SnZnO2 (P4mm, tetragonal)
functional: optB88-vdW
volume: 17 Å³ per atom

cubic lithium bismuthide
functional: PBE
volume: 20 Å³ per atom

Zr2CN (Pnnm)
functional: r²SCAN
volume: 13 Å³ per atom

B4N3P (Cm, monoclinic), (001)-plane biaxial strain: +1.5%
functional: GFN1-xTB (tight binding)
volume: 8 Å³ per atom

ordered Sn0.125Si0.875 (P-43m, cubic), (001)-plane biaxial strain: +1%
functional: optB88-vdW
volume: 22 Å³ per atom

h-boron nitride (P63/mmc, hexagonal), -1.6% [1-100] uniaxial strain
functional: LDA
volume: 9 Å³ per atom
observed: unstrained BN (P63/mmc): volume = 9.04 Å³/atom (diffraction)

SrSc2SnO6 (R32, rhombohedral)
functional: LDA
volume: 12 Å³ per atom

Hf2NbTa2C5 (Imm2, orthorhombic)
functional: r²SCAN
volume: 12 Å³ per atom

TiW (Cmmm, orthorhombic)
functional: PBE
volume: 16 Å³ per atom

Mn2OS (P-6m2, hexagonal), at 10 gigapascals
functional: AM05
volume: 10 Å³ per atom

SnWO5 (I4mm), at 3 GPa
functional: PW91
volume: 19 Å³ per atom

GaP (R-3m)
functional: PBE+D3
volume: 21 Å³ per atom
observed: GaP (F-43m): volume = 20.24 Å³/atom (diffraction)

CoFe (Cmmm, orthorhombic)
functional: PBEsol
volume: 11 Å³ per atom
observed: CoFe (Pm-3m): volume = 11.66 Å³/atom (diffraction)

copper gallium sulfide (P3m1, trigonal)
functional: PBE+U
volume: 20 Å³ per atom
observed: CuGaS2 (I-42d): volume = 18.72 Å³/atom (diffraction)

Sr2CaTi3O9 (P4/mmm), at 6 GPa
functional: PET-MAD-S 1.6 (machine-learned potential)
volume: 11 Å³ per atom

Bi5SbSe2Te7 (P3m1, trigonal), (0001)-plane biaxial strain: +1%
functional: r2SCAN+D3(BJ)
volume: 33 Å³ per atom

ordered Zn1.5Mg1.5N2 (P2/m, monoclinic)
functional: PBEsol
volume: 12 Å³ per atom

ordered Ga0.2Al0.8P (I-4, tetragonal)
functional: GFN1-xTB (tight binding)
volume: 22 Å³ per atom

MoSTe (R3m, rhombohedral), (0001)-plane biaxial strain: +2.4%
functional: rev-vdW-DF2
volume: 22 Å³ per atom

CaSnO2 (R3m, rhombohedral)
functional: PBE
volume: 17 Å³ per atom

21R-silicon carbide (R3m, rhombohedral), -0.75% [0001] uniaxial strain
functional: non-SCC DFTB (tight binding)
volume: 10 Å³ per atom
observed: unstrained SiC (P3m1): volume = 10.35 Å³/atom (diffraction)

trigonal selenium
functional: PET-MAD-S 1.6+D3(BJ) (machine-learned potential)
remark: doubtful: it relaxed to a cell whose proportions differ from the given one's by over 8%
volume: 28 Å³ per atom
observed: volume = 27.10 Å³/atom (diffraction)

MgZn2O3 (Imm2), -2% uniaxial strain along [010]
functional: PET-MAD-S 1.6 (machine-learned potential)
volume: 12 Å³ per atom

zinc sulfide (P3m1, trigonal)
functional: PET-MAD-S 1.6+D3(BJ) (machine-learned potential)
volume: 27 Å³ per atom
observed: ZnS (P63mc): volume = 19.81 Å³/atom (diffraction)

SrPbS2 (R-3m, rhombohedral)
functional: SevenNet-0 (machine-learned potential)
volume: 28 Å³ per atom

B1 aluminum arsenide, (001)-plane biaxial strain: -1.5%
functional: PBEsol
volume: 18 Å³ per atom
observed: unstrained AlAs (F-43m): volume = 22.67 Å³/atom (diffraction)

L21 YCu2In
functional: SevenNet-l3i5 (machine-learned potential)
volume: 18 Å³ per atom
observed: volume = 17.98 Å³/atom (diffraction)

silica (P6222, hexagonal), (0001)-plane biaxial strain: +1%
functional: non-SCC DFTB (tight binding)
volume: 13 Å³ per atom
observed: unstrained SiO2 (P6222): volume = 13.23 Å³/atom (diffraction)

ReSeTe (Pm, monoclinic)
functional: PBE+D3(BJ)
volume: 22 Å³ per atom

Ru2CoNi (P-6m2, hexagonal)
functional: PET-OMat-S (machine-learned potential)
volume: 12 Å³ per atom

InLi3O2 (Cmme)
functional: revPBE+D3(BJ)
volume: 14 Å³ per atom

SrCaZr2O6 (Imm2), at 5 GPa
functional: LDA
volume: 13 Å³ per atom